Simulation summary

At the vdW-DF3-opt1 level, Rh3In2S2 (R-3m, No. 166) (remark: doubtful: it includes the strain energy of another functional's geometry) shows an enthalpy of formation of -0.59 eV/atom. According to GW (G0W0@PBE), InAlN2 (R3m, No. 160) (+3% biaxial strain in the (10-10) plane, other dimensions held) has a computed minimum direct band gap of 1.272 eV. In experiments on Al0.5In0.5N (alloy, wurtzite, P63mc), the optical gap is 2.56 eV (film, sputtered on sapphire, degenerate n-type 10^20-10^21 cm-3, Burstein-Moss shifted). At the DFT (PBEsol) level, rutile HfO2 (P42/mnm, No. 136) shows a Hill shear modulus of 105.9 GPa, a modulus of elasticity (Hill average) of 275.2 GPa, a C11 of 283.3 GPa, a C12 of 202.3 GPa, a C13 of 157.3 GPa and a C33 of 491.3 GPa. When HfO2 (P21/c) is measured, the shear modulus is 109.2 GPa (powder, sonic resonance at room temperature). When HfO2 (phase not stated) is measured, the Young's modulus is 220 GPa. At the HSE06 hybrid DFT level, LaMoN3 (Pmc21, No. 26) (+0.8% uniaxial strain along [010]) shows a computed energy band gap of 1.66 eV. According to PET-OMAD-S (machine-learned potential), SrPdCuGe2 (I-4m2, No. 119) has a bulk modulus B of 80 GPa. According to mBJ, Ba2SSe (R-3m, No. 166) has a computed minimum direct band gap of 3.222 eV. At the AM05 level, Sc2AgZn (Cmcm, No. 63) shows a cell volume per atom of 18.8 Å³/atom. At the HSE06 hybrid DFT level, BaHfAu2Ga2 (P-6m2) shows an electronic DOS in a window of about ±0.2 eV centered on the Fermi energy of 0.386 states/eV per atom. At the r2SCAN+rVV10 level, TaWSe2Te2 (P3m1) (-1% biaxial strain in the (0001) plane) (remark: without LO-TO splitting) shows a highest-frequency Γ mode without LO–TO splitting of 277 1/cm. According to rVV10, HfPt3S3Se5 (Pm) (remark: doubtful: the gap is so narrow that the bands may be crossed or inverted) has a computed minimum direct band gap of 0.362 eV. At the DFT-LDA level, NiCuTe (F-43m) shows an enthalpy of formation of -0.11 eV/atom. At the MS-PBEl level, CdIr2Ge2 (I4/mmm, No. 139) (remark: doubtful: it includes the strain energy of another functional's geometry) shows an enthalpy of formation of -0.09 eV/atom. At the r2SCAN meta-GGA level, In2GaAlSb4 (Pm, No. 6) (remark: without LO-TO splitting) shows a highest-frequency Γ mode without LO–TO splitting of 308 1/cm. According to HSE06 hybrid DFT, Li2PdF3Cl (Amm2, No. 38) (remark: doubtful) has an electron effective mass of 0.89 m_e. At the PBEsol+DMFT level, IrNiIn4 (P4/mmm, No. 123) (on the lattice of IrNiSn4) shows a largest long-lived d-shell local moment in the paramagnetic state of 0.036 Bohr magnetons, a largest unscreened (instantaneous) d-shell local moment of 0.936 Bohr magnetons and a quasiparticle mass enhancement factor m*/mb of 1.063. At the PET-MAD-S 1.6 (machine-learned potential) level, GaNbO4 (C2/m) (+4.5% biaxial strain in the (010) plane, other dimensions held) shows a lowest zone-centre optic mode frequency (negative when imaginary) of 111.7 1/cm.